Computed values

DFT (PBE) gives orthorhombic MgGeN2 (-2.25% equibiaxial strain in (001)) an average electron effective mass of 0.25 m_0.
SevenNet-0 (machine-learned potential) gives orthorhombic IrIn2 [No. 70] (-0.8% equibiaxial strain in (010)) an E(ε) − E(0) of 0.416 meV/atom and a mean in-plane normal stress in the tension-positive convention of -0.390 GPa.
DFT-LDA predicts that cubic Mg2VO4 [No. 227] has a lowest zone-center optical phonon frequency (negative if imaginary) of 196.8 cm^-1.
SevenNet-l3i5 (machine-learned potential) gives TiMo2B6 [R-3m] a lowest zone-center optical phonon frequency (negative if imaginary) of 83.76 cm^-1.
Experimentally, YTaO4 (C2/c) at ambient pressure has a band gap of 5.0 eV (transmittance). PBE0@PBE gives YTaO4 [P-4m2] (at 16 GPa) a calculated min. direct gap of 5.491 eV.
r2SCAN meta-GGA gives Nb2TiVO8 [Cmm2] a heat of formation of -2.9 eV atom⁻¹.
DFT (PBE) gives orthorhombic FeNiB2 [No. 38] (-1.2% equibiaxial strain in (001)) a total magnetic moment per atom of 0.3 μB/atom.
DFT (PBE) predicts that SmCrSb3 [Pbcm] has an average volume per atom of 25 Å^3/atom.
DFT-LDA gives CSi9 [I-4m2] (remark: doubtful: it includes the strain energy of another functional's geometry) a heat of formation of 0.2 eV atom⁻¹.
PET-OMat-S (machine-learned potential) predicts that KGeI3 [R3m] (remark: without LO-TO splitting) has a highest phonon wavenumber at q = 0 (without LO–TO splitting) of 150 cm^-1.
When Fe4N (Pm-3m) is measured, the saturation moment per atom is 1.77 μB (γ′, antiperovskite, 0 K). LDA (VWN) predicts that Fe4N [Pm-3m] has a total magnetic moment per atom of 1.4 μB/atom.
GFN1-xTB (tight binding) gives hexagonal ordered Si0.5Ge0.5 [No. 194] an electronic DOS in a window of about ±0.2 eV centered on the Fermi energy of 0.495 states/eV per atom, a ⟨vF⟩ of 6.307 10⁵ m/s and a ΔE (vs. Cm phase) of 385.5 meV/atom.
DFT (PBEsol) predicts that trigonal ScAl4GaN6 [No. 156] has an average electron effective mass of 0.98 m_0.
DFT (PBE) predicts that orthorhombic NbW [No. 65] has an electronic DOS g(EF) of 0.616 states/eV per atom, a ⟨vF⟩ of 7.654 10⁵ m/s, a G_Hill of 78.02 GPa, an isotropic Young's modulus in the Voigt–Reuss–Hill (VRH) scheme of 210.7 GPa, a Poisson's ratio (Voigt–Reuss–Hill average) of 0.350 and an aggregate compressional wave velocity VP of 4.997 km/s.
PBE0@PBE gives hexagonal ordered Ge0.5Si0.5C [No. 187] ((0001) plane strained biaxially by +1.5%, remaining dimensions unchanged) a calculated min. direct gap of 2.834 eV.
In experiments on unstrained NiWO4 (wolframite, P2/c), the band gap is 2.97 eV. DFT (PBEsol) gives monoclinic NiWO4 ((100) plane strained biaxially by -3%, remaining dimensions unchanged) (remark: doubtful: the gap is so narrow that the bands may be crossed or inverted) a calculated energy band gap of 0.1 eV.